compound	symmetry	system	functional	remark	result	observed
Pb2Se11	P21	-	r²SCAN+rVV10	-	volume 28.0 Å³/atom	-
monoclinic Y₄Sc₇ZrO₁₆	Pm, no. 6	-	DFT-r2SCAN	-	volume 12.0 Å³/atom	-
orthorhombic TlCuHfTe₃	Pnma, no. 62	-	derived from AMSET without the carriers' screening of phonons (r²SCAN's bands fitted to HSE06's, with spin-orbit coupling), and from the phonons' Boltzmann equation (r²SCAN+rVV10)	-	peak figure of merit with electrons at 600 K for the lattice scaled from 300 K 1.83	-
trigonal Mg₂CdAs₂	P3m1, no. 156	-	r²SCAN+rVV10	-	calculated band gap 0.88 eV	-
monoclinic Lu₄In₂O₉	C2/c, no. 15	-	DFT-HSE06	-	calculated band gap 3.71 eV	-
TiO2(B)	C2/m	-	DFT-HSE06	-	calculated band gap 4.38 eV	band gap 3.0 eV (TiO2 (B), n-type)
monoclinic CuNi₅S₄	C2, no. 5	-	DFT-PBEsol	-	volume 13.1 Å³/atom	-
GaAl3As4	P-4m2	(100) surface	DFT-r2SCAN	-	surface energy 0.82 J/m2	-
orthorhombic Ti₂O₃	Pbca, no. 61	-	HSE06, on the structure from r²SCAN+U, of the electrons alone, at long wavelengths	-	refractive index 2.404; birefringence 0.053	-
monoclinic MgZn₃Sb₄	P2₁, no. 4	temperature: 900, bands: hse06, carriers: holes, doping: 19	AMSET without the carriers' screening of phonons (r²SCAN's bands fitted to HSE06's, with spin-orbit coupling)	-	mobility of holes at 900 K by AMSET 91 cm²/(V s); mobility of holes at 900 K by AMSET along the second-best axis 82 cm²/(V s); rate at which polar phonons scatter holes in the pure crystal at 900 K 50.0 per ps; mobility with 10¹⁹ holes per cm³ at 900 K by AMSET 82 cm²/(V s); conductivity with 10¹⁹ holes per cm³ at 900 K by AMSET 133 S/cm; Seebeck coefficient with 10¹⁹ holes per cm³ at 900 K by AMSET 344 μV/K	-
cubic ScTi₃Zn₄	Im3̄m, no. 229	-	DFT-PBEsol	-	bulk modulus 115 GPa	-
orthorhombic LaGaAs₂	Cmc2₁, no. 36	-	DFT-r2SCAN	-	electronic permittivity 14.91; lowest optical vibration at Γ 44 cm⁻¹; highest vibration at Γ, with the longitudinal shift 286 cm⁻¹; mean frequency of the polar vibrations 92 cm⁻¹	-
tetragonal CdGa₂SnP₄	I4̄2m, no. 121	-	r²SCAN+rVV10	-	lattice thermal conductivity in its best direction at 300 K by the Boltzmann equation in r2SCAN 27.38 W/(m K)	-
orthorhombic Re₆OsIr(001)	Pmm2, no. 25	-	DFT-r2SCAN	-	surface energy 3.10 J/m2	-
rhombohedral In₆MoO₁₂	R3, no. 146	-	DFT-r2SCAN	-	bulk modulus 151 GPa	-
cubic CaHgSi(100)	F4̄3m, no. 216	-	DFT-r2SCAN	-	work function 3.13 eV	-
monoclinic AgSbS₂(101)	C2/c, no. 15	-	r²SCAN+rVV10	-	surface energy 0.40 J/m2	-
trigonal RbErHgCl₆	P312, no. 149	-	r²SCAN+rVV10	4f levels left out	calculated band gap 3.26 eV	-
tetragonal ZnGa₂GeAs₄	I4̄, no. 82	temperature: 300	Boltzmann equation in r²SCAN+rVV10	-	mean lattice thermal conductivity in r2SCAN with dispersion forces at 300 K 27.7 W/(m K); lattice thermal conductivity in its worst direction at 300 K by the Boltzmann equation in r2SCAN 26.21 W/(m K); ratio of the best direction's lattice thermal conductivity to the worst's at 300 K by the Boltzmann equation in r2SCAN 1.08; mean width of the phonons, as a share of their frequency, at 300 K by the Boltzmann equation in r2SCAN 0.62 %; share of the lattice thermal conductivity that is tunnelling between modes at 300 K by the Boltzmann equation in r2SCAN 0.53 %	-
Pb4Lu2O7	Iba2	-	DFT-r2SCAN	-	calculated Kane energy of the transition across the least direct gap 0.17 eV	-
Sc2Al4C3O3	P-6m2	-	TASK	-	calculated excess of the least direct gap over the band gap in TASK 1.06 eV	-
tetragonal LiIn₃As₂Se₂	P4̄m2, no. 115	-	TASK	-	calculated excess of the least direct gap over the band gap in TASK 0.00 eV	-
HfSi2O6	C2/c	-	DFT-r2SCAN	-	lattice thermal conductivity along a at 300 K by the Boltzmann equation in r2SCAN 9.17 W/(m K); lattice thermal conductivity along b at 300 K by the Boltzmann equation in r2SCAN 9.34 W/(m K); lattice thermal conductivity along c at 300 K by the Boltzmann equation in r2SCAN 13.51 W/(m K); free path beyond which half of the heat is carried at 300 K by the Boltzmann equation in r2SCAN 43.7 nm; mean lattice thermal conductivity with one isotope of each element at 300 K by the Boltzmann equation in r2SCAN 10.48 W/(m K); share of the heat-carrying phonons' scattering that is by four-phonon collisions at 300 K by the Boltzmann equation in r2SCAN 14.0 %	-
rhombohedral FeF₃	-	-	r²SCAN+U	-	energy of formation -2.64 eV/atom	formation enthalpy -1041.8 kJ/mol (D0_12, 298 K)
ringwoodite (Mg₂SiO₄)	-	-	DFT-HSE06	-	calculated least direct gap 6.99 eV	Mg2SiO4 (Pnma): optical gap 8.4 eV (optical absorption and reflectivity)
SiC	Pbca	-	DFT-r2SCAN	-	bulk modulus 212 GPa	SiC (cubic, F-43m): bulk modulus 210 GPa (polycrystal, 293 K)
monoclinic BaFe₄O₇	C2/c, no. 15	temperature: 300	Boltzmann equation in PET-OMat, on a structure that the potential relaxed and DFT didn't	-	share of the lattice thermal conductivity that is tunnelling between modes at 300 K by the Boltzmann equation in a learned potential 18.87 %; share of the heat-carrying phonons' scattering that is by four-phonon collisions at 300 K by the Boltzmann equation in a learned potential 10.2 %; free path beyond which half of the heat is carried at 300 K by the Boltzmann equation in a learned potential 12.8 nm; lattice thermal conductivity along a at 300 K by the Boltzmann equation in a learned potential 2.09 W/(m K); lattice thermal conductivity along b at 300 K by the Boltzmann equation in a learned potential 1.51 W/(m K); lattice thermal conductivity along c at 300 K by the Boltzmann equation in a learned potential 3.28 W/(m K)	-
cubic Pt₆AlSn	Fm3̄m, no. 225	-	DFT-r2SCAN	-	volume 15.5 Å³/atom	-
tetragonal VO(PO₄)	P4/nmm, no. 129	(001) surface	DFT-r2SCAN	-	ionization energy 7.93 eV	-
tetragonal Dy₂Ni₂Sn	P4/mbm, no. 127	-	phonons alone in r²SCAN, at 300 K	-	mean free path of electrons at 300 K in r2SCAN 5.5 nm	-
Ba4YBi2TaO12	P2/m	-	DFT-r2SCAN	-	net moment 0.00 μB/atom	-
tetragonal In₄Ga₃Al	I4/mmm, no. 139	-	r²SCAN+rVV10	-	spin polarisation of the current, negative for the minority spin 0.00 %; root-mean-square Fermi velocity 14.63 10⁵ m/s; lowest plasma frequency of any direction 10.05 eV; resistivity times mean free path 7.3 10⁻¹⁶ Ω m²; resistivity times mean free path, along the best axis 7.2 10⁻¹⁶ Ω m²; resistivity times mean free path, along the worst axis 7.5 10⁻¹⁶ Ω m²	-